DFT (r2SCAN) predicts that W4V2CN5 (space group P3m1) has a bulk resistivity at room temperature of 37.6 micro-ohm cm.

DFT (PBEsol) predicts that Zr3Ti3Ge2Si (space group P-62m) has a bulk resistivity at room temperature of 42.6 micro-ohm cm.

DFT (r2SCAN) predicts that BaY (space group P-3m1) (remark: doubtful) has a bulk resistivity at room temperature of 128.1 micro-ohm cm.

DFT (r2SCAN) predicts that SrPt4In (space group F-43m) has a bulk resistivity at room temperature of 30.1 micro-ohm cm.

DFT (r2SCAN) predicts that WNiB (space group Cmcm) (on the lattice of TaNiB) has a bulk resistivity at room temperature of 19.4 micro-ohm cm.

DFT (r2SCAN) gives NiCu2Pt (space group P4/mmm) a bulk resistivity at room temperature of 6.0 micro-ohm cm.

DFT (r2SCAN) gives SrMgCd2Zn2 (space group P-3m1) a bulk resistivity at room temperature of 14.5 micro-ohm cm.

DFT (r2SCAN) gives TiIrRhIn (space group I-4m2) a bulk resistivity at room temperature of 14.4 micro-ohm cm.

DFT (PBEsol) gives Ta2SiC (space group P63/mmc) (on the lattice of Ta2GaC) a bulk resistivity at room temperature of 20.2 micro-ohm cm.

DFT (PBEsol) predicts that PtCoO2 (space group R-3m) has a bulk resistivity at room temperature of 3.8 micro-ohm cm. In experiments on it, the resistivity is 1.82 μΩ cm (in the basal plane, 295 K, ion-beam-patterned bars).

DFT (PBEsol) predicts that TaTiN2 (space group Pmma) has a bulk resistivity at room temperature of 20.4 micro-ohm cm.

DFT (PBEsol) predicts that VNb3 (space group P4/mmm) has a bulk resistivity at room temperature of 26.4 micro-ohm cm.